Simulation summary

HSEsol run on KHBr2 [P63/mmc], (11-20) surface, 12.8 Å film finished: calculated band gap = 5.52 eV
PBEsol+DMFT run on VTiSi4 [F222] finished: calculated band gap = 0.00 eV
HSE06 run on Ba4Cu4Co2O4Se3S [Amm2] (remark: doubtful: the cells may be in different spin or electronic states, so their differences needn't come from the stated change) finished: calculated band gap = 1.17 eV
HSE06+D3(BJ) run on W2S3Te [C2/m], sheet, 2 layers finished: calculated band gap = 1.45 eV
HSE06 run on Sn6S2SeTe3 [C2/m], (010) surface, 19.3 Å film finished: calculated band gap = 0.00 eV
HSEsol run on NbAu4, (0001)-oriented film, about 12 Å thick ({111} on the underlying cubic axes), with Hg for the outermost Au finished: calculated band gap = 0.00 eV
HSEsol run on LaCuCoP2 [I-4m2], (100) surface, 5.9 Å film finished: calculated band gap = 0.00 eV
PBEsol run on HfZrPd2Ge2 [Cm] finished: calculated band gap = 0.00 eV
r²SCAN+rVV10 run on Ti2In5 [P4/mbm], (100) facet, 5.0 Å film finished: calculated band gap = 0.00 eV; vs experiment: bulk Ti2In5 (P4/mbm): band gap 0 eV (metallic, no gap)
HSE06 run on Mg2LaAs2, (10-11)-oriented film, about 10 Å thick (on the ordered crystal's own axes), with Bi for the outermost As finished: calculated band gap = 0.00 eV
TASK run on Au3Cu2In [Cmmm], (010) facet, 19.4 Å film finished: calculated band gap = 0.00 eV
GW (G0W0@r²SCAN) run on RbLaSe2 [R-3m], (11-20) facet, 8.8 Å film finished: calculated band gap = 4.33 eV
HSE06 run on CoPtNi3 [R3m] finished: calculated band gap = 0.00 eV
r2SCAN run on Bi2Sb2Te3 [R-3m] finished: calculated band gap = 0.00 eV
HSE06 run on WIr, (110)-oriented film, about 8 Å thick ({100} on the underlying cubic axes), with Ni for the outermost Ir finished: calculated band gap = 0.00 eV
HSE06 run on Pb2HgO2Cl2 [C2/m], (010) facet, 9.7 Å film finished: calculated band gap = 3.67 eV
SG4 run on Ba2Sr2S3O [I4/mmm] finished: calculated band gap = 1.93 eV
r²SCAN+rVV10 run on SrFeRhAs2 [I-4m2], (100) facet, 7.9 Å film finished: calculated band gap = 0.00 eV
evGW@r²SCAN run on Ag2CuTaTe4 [P-42m] finished: calculated band gap = 2.12 eV
HSE12 run on Sc2HfB6 [P6/mmm], (10-10) surface, 4.7 Å film finished: calculated band gap = 0.00 eV
HSE06 run on KAg2 [P63/mmc], (10-10) facet, 14.9 Å film finished: calculated band gap = 0.00 eV
r2SCAN run on FeCo4Pd3Pt2 [Pmmm] finished: calculated band gap = 0.00 eV
r2SCAN run on KAu3Sn3 [Pmmn], (001) facet, 9.3 Å film finished: calculated band gap = 0.00 eV
HSE06 run on ScTiNi [P-62m] finished: calculated band gap = 0.00 eV